First-principles data

formula; space group; system; observed; functional; remark; result
AlBaGa₂Hg; I4̄m2, no. 119; -; -; HSE06; -; "electronic DOS in a window of about ±0.2 eV centered on the Fermi energy 0.252 states/eV per atom; VRH shear modulus G 36.69 GPa; Young's modulus (Voigt–Reuss–Hill average) 88.76 GPa; elastic stiffness coefficient c11 92.05 GPa; elastic stiffness coefficient c12 20.43 GPa; elastic stiffness coefficient c13 34.51 GPa"
Pt2AgZn; Pmm2; -; -; PBEsol; -; "electronic DOS in a window of about ±0.2 eV centered on the Fermi energy 0.407 states/eV per atom; average vF 6.325 10⁵ m/s; VRH shear modulus G 48.40 GPa; Young's modulus (Voigt–Reuss–Hill average) 133.8 GPa; orientationally averaged unscreened plasma frequency 5.894 eV; orientationally averaged ρλ figure of merit 10.83 10⁻¹⁶ Ω m²"
CuHf₂In; P4/mmm, no. 123; -; -; LDA; -; "electronic DOS in a window of about ±0.2 eV centered on the Fermi energy 0.666 states/eV per atom; average vF 3.393 10⁵ m/s"
Pd; Fm-3m; -0.75% biaxial strain in the (111) plane; unstrained Pd (Fm-3m): plasma energy = 5.46 eV (Drude fit by eye to infrared optical constants), plasma energy = 6.5 eV (crystalline, Drude range up to 0.16 eV, damping 0.16 eV, optical); r2SCAN; -; "electronic DOS in a window of about ±0.2 eV centered on the Fermi energy 2.112 states/eV per atom; average vF 2.973 10⁵ m/s; orientationally averaged unscreened plasma frequency 7.419 eV; intraband plasma frequency ωp (E ∥ ab) 7.545 eV; Drude ħω_p (c-axis component) 7.160 eV; orientationally averaged ρλ figure of merit 4.389 10⁻¹⁶ Ω m²"
CrRuTaZr; P4mm, no. 99; on the lattice of TaNbCrRu; -; PBEsol; -; "electronic DOS in a window of about ±0.2 eV centered on the Fermi energy 0.713 states/eV per atom; average vF 3.950 10⁵ m/s; spin polarization near the Fermi level -4.65 %; max. atomic spin moment ms 0.449 μ_B"
HfMoTe₆Zr; P3m1, no. 156; -; -; HSE12+SOC; doubtful: the run may have ended in a false, metastable or unconverged electronic or spin state; electronic DOS in a window of about ±0.2 eV centered on the Fermi energy 0.157 states/eV per atom
Cd₃SnTe₄; R3̄m, no. 166; on the lattice of Pb3SnTe4; -; BEEF-vdW; -; electronic DOS in a window of about ±0.2 eV centered on the Fermi energy 0.243 states/eV per atom
SiZn₄; Im3̄m, no. 229; on the lattice of Au4Si; -; AM05; -; electronic DOS in a window of about ±0.2 eV centered on the Fermi energy 0.288 states/eV per atom
V6N2O; P-31m; -; -; WC; -; electronic DOS in a window of about ±0.2 eV centered on the Fermi energy 0.734 states/eV per atom
NiTa; P4/mmm, no. 123; -; -; HISS; -; "electronic DOS in a window of about ±0.2 eV centered on the Fermi energy 0.667 states/eV per atom; average vF 5.887 10⁵ m/s"
Al₂IrPt₂; P3̄m1, no. 164; -; -; r2SCAN+rVV10; -; electronic DOS in a window of about ±0.2 eV centered on the Fermi energy 0.230 states/eV per atom
HfIn₅; Cmmm, no. 65; -; -; HSE06; -; electronic DOS in a window of about ±0.2 eV centered on the Fermi energy 0.441 states/eV per atom
MnPt5; Cmmm; -; -; r2SCAN+rVV10; -; "electronic DOS in a window of about ±0.2 eV centered on the Fermi energy 0.775 states/eV per atom; spin polarization near the Fermi level 21.45 %; max. atomic spin moment ms 4.161 μ_B"
BaRh₂Sb₂; I4/mmm, no. 139; -; -; HISS; -; electronic DOS in a window of about ±0.2 eV centered on the Fermi energy 0.384 states/eV per atom
CuIn₄Ni; P4/mmm, no. 123; at 6 GPa; -; r2SCAN+SOC; -; electronic DOS in a window of about ±0.2 eV centered on the Fermi energy 0.320 states/eV per atom
Ge₂LaPdZn; I4̄m2, no. 119; -1% biaxial strain in the (110) plane; -; BEEF-vdW; -; "electronic DOS in a window of about ±0.2 eV centered on the Fermi energy 0.276 states/eV per atom; strain energy Es 1.960 meV/atom; mean in-plane stress σ∥ (positive = tensile) -1.498 GPa"